Within DFT-r2SCAN, CaNb2O6 (space group Pnma) is found to have a volume of 12 Å³ per atom. In the lab, CaNb2O6 (Pbcn) shows a volume of 12.41 Å³/atom (diffraction). Within DFT-r2SCAN, CaMgPb intermetallic (space group Pnma, No. 62) is found to have a volume of 28 Å³ per atom. Within r2SCAN+rVV10, BiGa3Se2 (space group I4/mmm) is found to have a volume of 22 Å³ per atom. Within DFT-r2SCAN, Cd2OS (space group I-42d, No. 122) is found to have a volume of 20 Å³ per atom.